Calculated properties

intermetallic TaNiCu2 (P4/mmm) was studied in HISS, where its density of states within about 0.2 eV of the Fermi level equals 0.479 states/eV per atom and its mean Fermi velocity equals 4.787 10⁵ m/s.
Within DFT-LDA, intermetallic Nb6PtAl (Pm-3) is found to have a density of states within about 0.2 eV of the Fermi level of 1.452 states/eV per atom.
CdSe (R3m) (-1% uniaxial strain along [1-100]) was studied in PET-MAD-S 1.6 (machine-learned potential) (remark: without LO-TO splitting), where its top optical phonon equals 199 cm-1.
Within r²SCAN, In2CuGa3O6 (indium copper gallium oxide) (C2/m) (ε_biax = +3% in the (001) plane) is found to have a lattice constant a of 5.305 Å, a lattice constant b of 9.161 Å, a lattice constant c of 6.521 Å, a density of 6.507 g/cm³, a mean distance to the nearest neighbour of 2.018 Å and a shortest distance from O to its first shell of neighbours of 1.966 Å.
Within rVV10, intermetallic HfAg2Zn (Fm-3m) is found to have a calculated band gap of 0.00 eV.
Within PET-OMat-S (machine-learned potential), intermetallic W2Nb (Cmmm) is found to have a lowest optical phonon at the zone centre (negative if imaginary) of 119.1 cm⁻¹.
NaCaHgSb (F-43m) was studied in GGA-PBEsol, where its bulk modulus equals 36 GPa.
Within GGA-PBEsol, Cs2La2ZnCdSe6 (Amm2) (remark: without LO-TO splitting) is found to have a top optical phonon of 225 cm-1.
Cd2AlNO2 (Cmc21) was studied in MS1, where its volume equals 14.1 Å³/atom.
BaLaIr (P3m1) was studied in HSE, where its elastic constant C13 equals 9.88 GPa, its elastic constant C33 equals 21.75 GPa, its elastic constant C44 equals 4.11 GPa, its Poisson's ratio (Hill average) equals 0.315, its longitudinal speed of sound in a polycrystal equals 2.221 km/s and its transverse speed of sound in a polycrystal equals 1.155 km/s.
IrSi (iridium silicide) (P4/nmm) was studied in OFR2 (remark: doubtful), where its mean Fermi velocity equals 4.606 10⁵ m/s.
Within r2SCAN0, wurtzite-derived Zn3MoN4 is found to have a calculated smallest direct gap of 4.531 eV.
intermetallic NbW3 (Immm) was studied in GGA-PBEsol, where its density of states within about 0.2 eV of the Fermi level equals 0.393 states/eV per atom, its shear modulus (Hill average) equals 129.6 GPa, its Young's modulus (Hill average) equals 338.0 GPa, its energy relative to the Fm-3m structure equals 9.41 meV/atom, its Poisson's ratio (Hill average) equals 0.304 and its longitudinal speed of sound in a polycrystal equals 5.262 km/s.
Within MACE-MPA-0 (machine-learned potential), Sr2AgO4 (strontium silver oxide) (I4/mmm) is found to have an energy of formation of -1.72 eV/atom.
Within RPA@r2SCAN, ordered Zr0.5Ti0.5O2 (I-4m2) is found to have an energy of formation of -3.37 eV/atom. When ZrTiO4 (alloy, Pbcn) is measured, the formation enthalpy is -2024 kJ/mol (298 K, oxide-melt solution calorimetry).
InGa2Sb3 (indium gallium antimonide) (C222) was studied in MN12-SX (remark: doubtful: the gap is so narrow that the bands may be crossed or inverted), where its calculated band gap equals 0.13 eV.